Calculated properties

Task: estimate the r2SCAN result for the (101̄0) surface of chromium germanide (CrGe) (space group P6/mmm, hexagonal) (5.7 Å film) (remark: doubtful).
Answer: total magnetic moment per atom 0.39 μB/atom

Q: What does r2SCAN give for rubidium scandium telluride (RbScTe₂) (space group R3̄m, rhombohedral)?
A: The directional harmonic mean hole mass ⟨1/mh*⟩⁻¹ is 0.321 m0.

Q: What does SevenNet-l3i5 (machine-learned potential) give for the Mg-Cu-Pb compound Mg₇CuPb₄ (space group Imm2, orthorhombic) (close pair)?
A: The E_int of the pair (< 0 for attraction) is 0.002 eV.

Task: estimate the HSE06 result for the point defect V_Zr× (14-fold site) in zirconium indium carbide (Zr₃InC) (space group C2/m, monoclinic) (30-atom cell, from the pure elements) (remark: doubtful: it includes the strain energy of another functional's geometry).
Answer: defect formation energy 2.89 eV

Task: estimate the r2SCAN result for the Sc-Pt-Zn compound ScPtZn (space group P6̄2m, hexagonal).
Answer: C33 135.0 GPa, C44 39.28 GPa, Hill-averaged Poisson ratio 0.395, longitudinal wave speed cL in a polycrystal 4.139 km s⁻¹, transverse elastic wave velocity in the polycrystal 1.723 km s⁻¹ and Debye temperature from elastic constants 224.5 K

Task: estimate the AM05 result for the Lu-Li-Ag compound LuLi₃Ag₂ (space group C2/m, monoclinic) (remark: doubtful: it includes the strain energy of another functional's geometry).
Answer: formation enthalpy -0.05 eV per atom

Task: estimate the SG4 result for the (010) surface of Ga5PAs3Sb (space group Cm) (8.1 Å film).
Answer: calculated band gap Eg 0.91 eV

Q: What does r2SCAN give for the (100) surface of lanthanum ruthenium cobalt boride (LaRuCoB₂) (space group I4̄m2, tetragonal) (5.6 Å film)?
A: The mean nearest-neighbour (NN) spacing is 2.192 Å, the vertical distance between the film's topmost and bottommost nuclei is 4.100 Å and the min. internuclear distance is 1.911 Å.

Task: estimate the rev-vdW-DF2 result for the point defect Sn_Al (15-fold site) in niobium chromium aluminum carbide (Nb₃CrAl₂C₂) (space group P3m1, trigonal) (1 in 8) (remark: doubtful: it includes the strain energy of another functional's geometry).
Answer: substitution energy 0.71 eV

Q: What does PBEsol give for In₂HfSiO₇ (space group Cm, monoclinic)?
A: The Debye temperature from elastic constants is 372.6 K.

Q: What does rVV10 give for a nanosheet of indium gallium selenide (InGaSe₃) (space group P2₁/m, monoclinic) (4 layers)?
A: The ionisation energy is 6.01 eV.

Task: estimate the evGW@r2SCAN result for the point defect Bi_Ge in orthorhombic CuGeO₃ (12.5% Bi) (remark: not the ground state; doubtful).
Answer: calculated largest spacing between adjacent energy levels near the Fermi level 2.075 eV
In the lab, undoped CuGeO3 (orthorhombic chain germanate, Pmma) shows a band gap of 3.5 eV (optical absorption).